Calculated properties

With SCAN, we obtain for Ag2MoI4O14 [C2/c] a cell parameter a of 12.456 Å, a lattice parameter b of 5.684 Å, a cell length c of 17.440 Å and a β of 98.92 °.

Calculations on dysprosium gallium garnet (Dy3Ga5O12) [Ia-3d] with revPBE+D3 yield a high-frequency dielectric constant of 4.15.

In the lab, LiCl (Fm-3m) shows a = 5.14 Å (298 K). Calculations on rock salt lithium chloride with revPBE yield a cell parameter a of 5.246 Å.

With HSEsol, we obtain for antifluorite diberyllium boride a c33 of 260 GPa, a c44 of 136 GPa and a c66 of 136 GPa.

Experimentally, ZnTe (F-43m) has a formation enthalpy of -119.3 kJ/mol (298 K). Calculations on sphalerite zinc telluride with LAK yield a ΔEf of -0.61 eV per atom.

Calculations on inverse spinel copper ferrite [Imma] with PBE yield a calculated E_gap of 0.00 eV.

Measurements on SrFe2As2 (I4/mmm) find an ordered moment of 0.94 μB (for Fe). Calculations on SrFe2As2 [I4/mmm] with revTPSS yield a spin magnetic moment μS on the iron atom of 2.08 Bohr magnetons.

With AM05, we obtain for C15 LuRh2 a magnetic moment of 0.00 μ_B/atom.

Experiment gives EuTe (phase not stated) a zone-centre LO phonon of 145 cm⁻¹ (1.8 K, resonant Raman scattering). Calculations on rock salt europium telluride with AM05 (remark: the same as its TO mode, since it is a metal in this method) yield a LO(Γ) frequency of 120 cm⁻¹.

As measured, Mo2N (fcc, Fm-3m) has a Young's modulus of 401 GPa (film, nanoindentation). With r²SCAN+D4, we obtain for Mo2N [I41/amd] an aggregate shear modulus of 96.9 GPa, a Young's modulus of a randomly oriented polycrystal of 265 GPa, a polycrystalline Poisson's ratio ν of 0.364, a c11 of 578 GPa, a c12 of 163 GPa and a c13 of 255 GPa.

Calculations on PrNi5 [P6/mmm] with MS2 (remark: 4f moments left out) yield a spin magnetic moment μS on the nickel atom of 0.52 Bohr magnetons.

With PBE0, we obtain for CeMoO4Cl [Pc] a spin magnetic moment μS on the cerium atom of 0.95 Bohr magnetons and a spin magnetic moment μS on the molybdenum atom of 0.00 Bohr magnetons.

Calculations on Tl2CdSnSe4 [I-42m] with r²SCAN+D3 yield a ΔEf of -0.57 eV per atom.

Measurements on Li2MoO4 (R-3) find a volume of 13.49 Å³/atom (150 K, diffraction). With BEEF-vdW, we obtain for Li2MoO4 [R-3] a volume of 14.2 Å³/atom.

Calculations on gadolinium scandate (GdScO3) [Pnma] with r²SCAN yield a calculated minimum direct band gap of 4.56 eV.

With HSEsol, we obtain for HfPtSn [F-43m] a ΔEf of -1.18 eV per atom.

In experiments on Mo5Si3 (I4/mcm), the volume is 14.17 Å³/atom (diffraction). Calculations on tetragonal Mo5Si3 [I4/mcm] with OFR2 yield a volume of 14.1 Å³/atom.

Calculations on rhombohedral perovskite cesium germanium bromide (on the r2SCAN+rVV10 structure) with HISS yield a calculated minimum direct band gap of 1.78 eV.

Calculations on lacunar spinel AlV4S8 [F-43m] with HSEsol yield a calculated E_gap of 1.23 eV.

When ZnS (P63mc) is measured, the C33 is 138 GPa (single crystal, ultrasonic), the C44 is 28.6 GPa and the C66 is 32.4 GPa. With PBEsol, we obtain for wurtzite zinc sulfide a c33 of 150 GPa, a c44 of 28.6 GPa and a c66 of 33.5 GPa.

Experimentally, Ti2AlC (P63/mmc) has a shear modulus of 118 GPa (polycrystal, ultrasonic speeds of sound), a Young's modulus of 277 GPa (polycrystal, ultrasonic speeds of sound) and a Poisson's ratio of 0.169 (300 K, resonant ultrasound spectroscopy). Calculations on Ti2AlC MAX phase [P6_3/mmc] with LDA yield an aggregate shear modulus of 124 GPa, a Young's modulus of a randomly oriented polycrystal of 292 GPa, a polycrystalline Poisson's ratio ν of 0.182, a c11 of 332 GPa, a c12 of 70.4 GPa and a c13 of 69.7 GPa.

Experimentally, In4Te3 (Pnnm) has a formation enthalpy of -235.5 kJ/mol (powder, 298.15 K, bomb calorimetry of the reaction with Te to InTe). With vdW-DF2, we obtain for tetraindium tritelluride (In4Te3) [Pnnm] a ΔEf of -0.35 eV per atom.

Calculations on LaNi12B6 [Cmc2_1] with vdW-DF3-opt2 yield a magnetic moment of 0.00 μ_B/atom.

Experiment gives TbMnO3 (Pnma) an ordered moment of 3.95 μB (for Mn, the largest moment in an elliptical cycloid, at 12 K, by neutron diffraction, on a powder). Calculations on terbium manganite (TbMnO3) [Pnma] with r²SCAN+D4 (remark: 4f moments left out) yield a spin magnetic moment μS on the manganese atom of 3.23 Bohr magnetons.

Experimentally, CuSO4 (Pnma) has a formation enthalpy of -771.4 kJ/mol (chalcocyanite, 298.15 K). With HSE06+D3, we obtain for copper sulfate (CuSO4) [Pnma] a ΔEf of -1.22 eV per atom.

Measurements on Pb (Fm-3m) find a longitudinal speed of sound of 2.16 km/s (polycrystal, 295 K), a transverse speed of sound of 690 m/s (298 K, rolled) and a Debye temperature of 88 K (approximate value). With BLYP, we obtain for Pb [Fm-3m] a vL of 2.07 km/s, a shear wave velocity of 0.902 km/s and a ΘD of 92.0 K.

Calculations on KAsSe2 [Cc] with PBE+D3 yield a cell parameter a of 7.702 Å, a lattice parameter b of 10.355 Å, a cell length c of 12.641 Å and a β of 108.63 °.

With TASK, we obtain for YCd4O(BO3)3 [Cm] (on the r2SCAN structure) a calculated E_gap of 3.81 eV.

Measurements on AgI (P63mc) find a formation enthalpy of -14.77 kcal/mol, or -0.3202 eV/atom (iodargyrite, 298 K). With r²SCANh, we obtain for β-AgI [P63mc] a ΔEf of -0.37 eV per atom.

Calculations on NaCl-type cesium fluoride (on the r2SCAN structure) with evGW0 yield a calculated minimum direct band gap of 9.96 eV.

When YAl3(BO3)4 (R32) is measured, a = 9.287 Å. Calculations on YAB (YAl3(BO3)4) [R32] with BLYP yield a cell parameter a of 9.400 Å and a cell length c of 7.395 Å.

In experiments on Si (Fd-3m), the smallest direct gap is 3.4 eV (300 K). With HSE06, we obtain for c-silicon a calculated minimum direct band gap of 3.32 eV.